We ran GGA-PBEsol on TiSiC2 [#156] (on the lattice of TaSiC2) and found that its density of states within about 0.4 eV of the Fermi level is 0.464 states/eV per atom.
We ran GGA-PBE on Ta2WC3 [#12] (+2.4% uniaxial strain along [010]) and found that its density of states within about 0.4 eV of the Fermi level is 0.364 states/eV per atom.
We ran SCAN on W6C5 [#12] and found that its density of states within about 0.4 eV of the Fermi level is 0.317 states/eV per atom.
We ran r²SCAN+rVV10 on WMoTe4 [Pm] (-3% biaxial strain in the (001) plane) and found that its density of states within about 0.4 eV of the Fermi level is 0.258 states/eV per atom.
We ran DFT-LDA on ZrTi2NbSi8 [#25] and found that its density of states within about 0.4 eV of the Fermi level is 0.345 states/eV per atom.
When HgBa2Ca2Pd3O8 [#123] is calculated with revPBE, the density of states within about 0.4 eV of the Fermi level is 0.226 states/eV per atom.
We ran GGA-PBEsol on KCo2Zn9 [P6/mmm] (at 3 GPa) (remark: doubtful: the cell's symmetry or starting geometry may have kept it from a lower structure) and found that its density of states within about 0.4 eV of the Fermi level is 0.543 states/eV per atom.
When NiRu3Si8 [#221] is calculated with vdW-DF-C09, the density of states within about 0.4 eV of the Fermi level is 0.487 states/eV per atom.
When ordered W0.25Mo0.75S0.25Te1.75 [#6] (+2.25% shear strain between [010] and [001]) is calculated with optB88-vdW, the density of states within about 0.4 eV of the Fermi level is 0.338 states/eV per atom, the energy relative to the unstrained cell is 0.640 meV/atom and the shear stress is 0.340 GPa.
We ran r²SCAN+D3(BJ) on Ag2Cu7Sn2Bi [#156] and found that its density of states within about 0.4 eV of the Fermi level is 0.227 states/eV per atom.
We ran GGA-PBEsol on HfNbN2 [#8] (-1% biaxial strain in the (001) plane) and found that its density of states within about 0.4 eV of the Fermi level is 0.327 states/eV per atom, its energy relative to the unstrained cell is 4.685 meV/atom and its mean in-plane stress, positive in tension is -6.704 GPa.
We ran GGA-PBE on Ruddlesden-Popper Sr3Fe2O6 [I4/mmm] (+2.4% biaxial strain in the (110) plane, other dimensions held) (remark: doubtful) and found that its density of states within about 0.4 eV of the Fermi level is 0.320 states/eV per atom and its spin polarisation near the Fermi level is -58.92 %.
When ordered Hf0.2Ti0.8Se2 [#164] (at 1.5 GPa) is calculated with r²SCAN+rVV10, the density of states within about 0.4 eV of the Fermi level is 0.232 states/eV per atom.
When C14 Laves phase TiFe2 (-4.5% biaxial strain in the (0001) plane) is calculated with GGA-PBEsol, the density of states within about 0.4 eV of the Fermi level is 1.196 states/eV per atom, the spin polarisation near the Fermi level is 1.93 %, the largest spin moment on one atom is 0.789 μB, the energy relative to the unstrained cell is 70.78 meV/atom and the mean in-plane stress, positive in tension is -22.63 GPa. As measured, TiFe2 (P63/mmc) has an ordered moment of 1.4 μB (for Fe, the largest, on the 6h site, at 4 K).
We ran GGA-PBEsol on Sr3LaTaAl3O12 [Amm2] (+0.8% uniaxial strain along [100]) and found that its density of states within about 0.4 eV of the Fermi level is 0.252 states/eV per atom, its energy relative to the unstrained cell is 0.540 meV/atom and its uniaxial stress, positive in tension is 2.013 GPa.
When Mo3ReS8 [#25] (+3% uniaxial strain along [100], other dimensions held) is calculated with PBE+D3(BJ) (remark: doubtful), the density of states within about 0.4 eV of the Fermi level is 0.273 states/eV per atom.
We ran rev-vdW-DF2 on TiMo3Se4Te4 [Pm] (+1.2% biaxial strain in the (001) plane) and found that its density of states within about 0.4 eV of the Fermi level is 0.510 states/eV per atom, its energy relative to the unstrained cell is 2.755 meV/atom and its mean in-plane stress, positive in tension is 1.657 GPa.
When HfTi2TaN4 [#156] (+5.4% shear strain between [0001] and [1-100]) is calculated with GGA-PBE, the density of states within about 0.4 eV of the Fermi level is 0.374 states/eV per atom, the energy relative to the unstrained cell is 9.711 meV/atom and the shear stress is 5.454 GPa.
We ran TPSS on WRu3O8 [#47] (+1% biaxial strain in the (001) plane) and found that its density of states within about 0.4 eV of the Fermi level is 0.726 states/eV per atom.
When Ag2CuO3 [#15] is calculated with DFT-LDA, the density of states within about 0.4 eV of the Fermi level is 0.494 states/eV per atom.
We ran GGA-PBEsol on HfTiV2O8 [Cmm2] (-2% biaxial strain in the (010) plane) and found that its density of states within about 0.4 eV of the Fermi level is 0.360 states/eV per atom, its spin polarisation near the Fermi level is 85.86 %, its largest spin moment on one atom is 0.969 μB, its energy relative to the unstrained cell is 17.71 meV/atom and its mean in-plane stress, positive in tension is -13.73 GPa.
When TiV2NbO8 [Cmm2] is calculated with SCAN, the density of states within about 0.4 eV of the Fermi level is 0.259 states/eV per atom, the spin polarisation near the Fermi level is 99.38 % and the largest spin moment on one atom is 1.473 μB.
When L10 MnPd [P4/mmm] is calculated with GGA-PBEsol (remark: doubtful: the run may have ended in a false, metastable or unconverged electronic or spin state), the density of states within about 0.4 eV of the Fermi level is 0.484 states/eV per atom.
When Na9Sn4 [#63] (+4.5% shear strain between [010] and [001]) is calculated with GGA-PBE, the density of states within about 0.4 eV of the Fermi level is 0.286 states/eV per atom, the energy relative to the unstrained cell is 1.239 meV/atom and the shear stress is 0.317 GPa.
When Al3B5As8 [#6] is calculated with PW91, the density of states within about 0.4 eV of the Fermi level is 0.233 states/eV per atom.
We ran r²SCAN on TiMoN [#5] and found that its density of states within about 0.4 eV of the Fermi level is 0.602 states/eV per atom.
When TiNb5CN5 [#156] (at 8 GPa) is calculated with GGA-PBE, the density of states within about 0.4 eV of the Fermi level is 0.428 states/eV per atom.
We ran PBE+D3(BJ) on NbW3S7Se [Pm] (+1.5% uniaxial strain along [010], other dimensions held) (remark: doubtful) and found that its density of states within about 0.4 eV of the Fermi level is 0.231 states/eV per atom.
We ran r²SCAN on delta-MoN [P63mc] (-1.5% biaxial strain in the (0001) plane) and found that its density of states within about 0.4 eV of the Fermi level is 0.378 states/eV per atom, its energy relative to the unstrained cell is 9.495 meV/atom and its mean in-plane stress, positive in tension is -9.882 GPa.
When Cd3Zn3S5Se [#25] (at 4 GPa) is calculated with r²SCAN (remark: doubtful), the density of states within about 0.4 eV of the Fermi level is 0.049 states/eV per atom.
When VSnSe4 [#10] (-4.5% uniaxial strain along [010]) is calculated with PBE+rVV10L, the density of states within about 0.4 eV of the Fermi level is 0.520 states/eV per atom and the largest spin moment on one atom is 0.991 μB.
When lautite (CuAsS) [#62] (+1% biaxial strain in the (001) plane) is calculated with DFT-LDA, the density of states within about 0.4 eV of the Fermi level is 0.113 states/eV per atom, the energy relative to the unstrained cell is 1.099 meV/atom and the mean in-plane stress, positive in tension is 0.998 GPa.